Calculated properties

LiAgPb2I6 (R3), at 8 GPa / DFT (PBEsol) / static permittivity 14.8
tetragonal ordered Mg0.5Cd0.5Se (P4/mmm, no. 123) / DFT (r2SCAN) / lowest optical phonon at the zone centre (negative if imaginary) 57.92 cm⁻¹
ScTiAl6 (P4/mmm) / DFT (r2SCAN) / density of states within about 0.2 eV of the Fermi level 0.342 states/eV per atom
orthorhombic Ir6Zn3Al2Ga (Immm, no. 71) / hybrid DFT (HSE06) / density of states within about 0.4 eV of the Fermi level 0.194 states/eV per atom / energy of mixing from Ir2ZnGa and Ir2ZnAl in the Fm-3m structure -1.297 meV/atom
tetragonal LaRhSi (P4/nmm, no. 129) / PET-OMat-S (machine-learned potential) / shear modulus (Hill average) 41.75 GPa / Young's modulus (Hill average) 102.5 GPa / elastic constant C11 158.8 GPa / elastic constant C12 50.02 GPa / elastic constant C13 30.25 GPa / elastic constant C33 73.83 GPa
monoclinic Rb2AuCuTe2 (C2/m, no. 12) / hybrid DFT (HSE06) / lattice constant a 16.38 Å / lattice constant b 5.459 Å / lattice constant c 5.460 Å / density 4.672 g/cm³ / mean distance to the nearest neighbour 2.924 Å / β of the conventional cell 90.27 °
trigonal CuO (P3m1, no. 156) / r2SCAN+D3(BJ) (remark: doubtful: a missing or small moment may come from starting with too little spin, or none) / volume 11.0 Å³ per atom [lab value: CuO (C2/c): volume 9.85 Å³/atom (diffraction)]
MgZrCuZn (F-43m) / DFT (r2SCAN) / energy of formation -0.22 eV per atom